Calculated properties

We ran PBE+D3 on orthorhombic Mg10Si3O18H4 (Pnn2, orthorhombic) and found that its theoretical band gap is 5.2 eV. When tetragonal AuCsCl3 perovskite is calculated with r²SCAN, the cohesive energy is 2.85 eV per atom. We ran GGA-PBEsol on orthorhombic PdTi martensite and found that its lattice constant a is 4.529 Å, its lattice constant b is 2.755 Å and its lattice constant c is 4.838 Å. Experimentally, it has a = 4.55 Å (powder, X-ray diffraction, on the paper's own axes). We ran RPBE on hexagonal Al5Co2 (P63/mmc, hexagonal) and found that its longitudinal speed of sound is 7.35 km/s, its transverse speed of sound is 4.36 km/s and its Debye temperature is 594 K. In experiments on it, the Debye temperature is 601 K (single crystal, calorimetric, relaxation calorimetry). When grossular (Al2Ca3Si3O12) is calculated with vdW-DF2, the lattice constant a is 12.070 Å. When it is measured, a = 11.851 Å (garnet, 298 K, X-ray diffraction). We ran RPBE on colquiriite LiCAF and found that its isotropic shear modulus is 32.4 GPa, its isotropic Young's modulus is 82.0 GPa, its isotropic Poisson's ratio is 0.264, its elastic constant C11 is 100 GPa, its elastic constant C12 is 34.7 GPa and its elastic constant C13 is 39.3 GPa. Measurements on it find a Young's modulus of 96 GPa. When FeSi-type osmium monosilicide (at the r²SCAN equilibrium geometry) is calculated with B3LYP, the theoretical least direct gap is 1.55 eV. Experimentally, it has a band gap of 0.34 eV (direct). We ran r2SCAN0 on triclinic copper tungstate and found that its spin moment of Cu is 0.81 μB. Experiment gives CuWO4 (P-1) an ordered moment of 0.67 μB (for Cu). We ran G0W0@r2SCAN, plus r2SCAN's shift by spin-orbit coupling on tetragonal Sn2RbBr5 (I4/mcm, tetragonal) (based on the r²SCAN-rVV10 crystal structure) and found that its theoretical least direct gap is 4.07 eV. Experimentally, it has an optical gap of 3.2 eV (powder, optical spectroscopy). When CrLiGe2O6 pyroxene is calculated with optB88-vdW, the bulk modulus is 106 GPa. When face-centered cubic lead is calculated with BEEF-vdW, the bulk modulus is 36 GPa. As measured, it has a bulk modulus of 41 GPa (approximate value). We ran PBE+D3 on BaZnF4 (Cmc21) and found that its volume is 15 Å³/atom. In experiments on BaZnF4 (Cmc21), the volume is 14.83 Å³/atom (150 K, diffraction). We ran PBE+D3 on full-Heusler SnHfNi2 (Fm-3m, cubic) and found that its longitudinal speed of sound is 4.55 km/s, its transverse speed of sound is 2.17 km/s and its Debye temperature is 290 K. Experiment gives it a Debye temperature of 280 K (Heusler). When monoclinic Li2SO4·H2O (P21, monoclinic) is calculated with r2SCANh, the volume is 10 Å³/atom. Measurements on it find a volume of 10.33 Å³/atom (diffraction). When olivine magnesium orthosilicate is calculated with LDA, the elastic constant C33 is 338 GPa, the elastic constant C44 is 82.8 GPa and the elastic constant C66 is 70.4 GPa. When orthorhombic Fe2BaSe3 (Pnma, orthorhombic) is calculated with r2SCAN+D4, the energy of formation is -1.1 eV/atom. When alpha-boron suboxide is calculated with r2SCAN+D4, the volume is 7 Å³/atom. Experiment gives it a volume of 7.34 Å³/atom (diffraction). We ran BLYP on rhombohedral boron carbide and found that its bulk modulus is 215 GPa. Measurements on it find a bulk modulus of 243 GPa (rhombohedral boron carbide, single crystal, single-crystal synchrotron XRD in diamond anvil cell to 74 GPa). We ran BLYP on rhombohedral praseodymium aluminate (R-3c, rhombohedral) and found that its bulk modulus is 174 GPa. We ran vdW-DF-cx on LuN (Fm-3m) and found that its lattice constant a is 4.715 Å. In experiments on it, a = 4.766 Å (rock-salt). When NaTl-type InLi is calculated with r2SCAN+rVV10, the isotropic shear modulus is 20.8 GPa, the isotropic Young's modulus is 53.5 GPa, the isotropic Poisson's ratio is 0.284, the elastic constant C11 is 51.7 GPa, the elastic constant C12 is 36.2 GPa and the elastic constant C13 is 36.2 GPa. Experimentally, it has a C11 of 56 GPa and a C12 of 41.69 GPa (single crystal, 293 K, ultrasonic). We ran revPBE+D3 on trigonal cerium(III) oxide (P-3m1, trigonal) and found that its spin moment of Ce is 0.81 μB. When Zr3Al (Pm-3m) is calculated with revTPSS, the spin moment of Zr is 0.00 μB. We ran r2SCAN+D3 on alpha-beryllium chloride and found that its theoretical least direct gap is 7.33 eV. We ran vdW-DF-cx on tetragonal europium diselenide (I4/mcm, tetragonal) (remark: in its own antiferromagnetic order) and found that its net moment is 0.0 μB/atom. Experimentally, it has a saturation moment per atom of 2.333 μB (tetragonal, single crystal, in a saturating field, 2 K, isothermal magnetisation). We ran PBE+D3 on CsCl-type thallium iodide (Pm-3m, cubic) and found that its TO phonon at Γ is 32.8 cm⁻¹. In experiments on it, the zone-centre TO phonon is 52 cm⁻¹ (CsCl type). We ran HSE06+D3 on WCl4 (C2/m) and found that its net moment is 0.0 μB/atom. We ran BEEF-vdW on orthorhombic gadolinium orthoferrite (Pnma, orthorhombic) and found that its energy of formation is -2.4 eV/atom. In the lab, it shows a formation enthalpy of -1360 kJ/mol, or -2.82 eV/atom (298.15 K, solid-state electrochemical cells and DSC). When AlB2-type yttrium diboride is calculated with RPBE, the energy of formation is -0.6 eV/atom. When β-magnesium silicide (at the r²SCAN equilibrium geometry) is calculated with evGW0, the theoretical least direct gap is 2.70 eV. When Mg2Si (Fm-3m) is measured, the smallest direct gap is 2.17 eV (roughly, at 77 K, by reflectivity). When tetragonal bismuth oxybromide (P4/nmm, tetragonal) is calculated with optB86b-vdW (remark: without LO-TO splitting), the top optical phonon is 451 cm-1. We ran HSEsol on tetragonal cesium superoxide (I4/mmm, tetragonal) (remark: in its own antiferromagnetic order) and found that its net moment is 0.0 μB/atom.